When Hf3Ti5N4 (Amm2) is calculated with PET-OMat-S (machine-learned potential), the atomic volume is 14 Å3/atom.
We ran r²SCAN on orthorhombic PtNiGeSi (Pmn2_1, #31) and found that its atomic volume is 14 Å3/atom.
When AlB2-type yttrium diboride is calculated with r²SCAN, the atomic volume is 12 Å3/atom. When it is measured, the volume is 12.12 Å³/atom (diffraction).
When chalcopyrite zinc germanium diphosphide is calculated with LDA, the atomic volume is 19 Å3/atom. When it is measured, the volume is 20.05 Å³/atom (diffraction).
When cubic Ti3Co (Pm-3m, #221) is calculated with RPBE, the atomic volume is 16 Å3/atom.
We ran rev-vdW-DF2 on rhombohedral GeBiSbTe4 (R3m, #160) and found that its atomic volume is 32 Å3/atom.
We ran PET-OMAD-S+D3(BJ) (machine-learned potential) on trigonal Ga2SeS (P3m1, #156) and found that its atomic volume is 21 Å3/atom.
When monoclinic hafnium zirconate (Pc, #7) is calculated with PBEsol, the atomic volume is 11 Å3/atom.
When delta-gallium monoselenide is calculated with SevenNet-0+D3(BJ) (machine-learned potential), the atomic volume is 25 Å3/atom. In the lab, it shows a volume of 24.41 Å³/atom (diffraction).
We ran r²SCAN on CsRbAl2As2O7 (Imm2) and found that its atomic volume is 18 Å3/atom.
We ran PET-MAD-S 1.6 (machine-learned potential) on tetragonal NaAlGe (P4/nmm, #129) and found that its atomic volume is 21 Å3/atom. In the lab, it shows a volume of 21.46 Å³/atom (diffraction).
We ran MEAM (force field) on hexagonal CoFe (P-6m2, #187) (remark: not the ground state) and found that its atomic volume is 11 Å3/atom. Measurements on CoFe (Pm-3m) find a volume of 11.66 Å³/atom (diffraction).
We ran LDA on MgCd3S4 (Pm-3m) and found that its atomic volume is 19 Å3/atom.
When HfZr2TiO8 (Pm) is calculated with PBEsol, the atomic volume is 20 Å3/atom.
When monoclinic Al2Ga2P3As (Cm, #8) is calculated with PBEsol, the atomic volume is 21 Å3/atom.
We ran PBEsol on cassiterite (tin(IV) oxide) and found that its atomic volume is 12 Å3/atom. As measured, it has a volume of 11.92 Å³/atom (diffraction).